First-principles data

Sc2GeSiO7 (space group Cm), on the lattice of In2GeSiO7; optB88-vdW; calculated minimum direct energy gap: 4.374 eV
ordered Al0.4Ga0.6N (space group R3m); HSE06+D4; calculated minimum direct energy gap: 3.615 eV [measured: Al0.4Ga0.6N (alloy, wurtzite, P63mc): band gap 4.22 eV (film, 295 K, optical transmission)]
TiSi2O6 (space group C2); r²SCANh; calculated minimum direct energy gap: 5.749 eV
Li2HfF6 (space group P-31m); HSE06@PBE; calculated minimum direct energy gap: 10.35 eV
cubic K3Sb (space group Fm-3m), at 2 GPa; PBE+D3; calculated minimum direct energy gap: 1.349 eV [measured: K3Sb (cubic, Fm-3m): band gap 1.4 eV (p-type)]
Y2TaNbO8 (space group P2); hybrid DFT (HSE06); calculated minimum direct energy gap: 5.351 eV
MgSnO2 (space group P4/nmm); DFT (LDA); calculated minimum direct energy gap: 1.832 eV
Ag2S (disilver sulfide) (space group Pn-3m); GW (G0W0@PBE); calculated minimum direct energy gap: 2.692 eV [measured: Ag2S (P21/c): band gap 0.9 eV (300 K)]
ordered WSe0.25Te1.75 (space group P3m1), -2% equibiaxial strain in (0001); HSE06@PBE; calculated minimum direct energy gap: 1.443 eV
Mg3SeTe2 (space group Imm2), +2.25% equibiaxial strain in (010); DFT-PBEsol; calculated minimum direct energy gap: 2.020 eV
Al2PAs (space group P3m1); PBEsol+D3(BJ)-ATM; calculated minimum direct energy gap: 1.872 eV
ZnGeCl6, sheet, on the lattice of CdGeCl6; HSE06@PBE; calculated minimum direct energy gap: 4.017 eV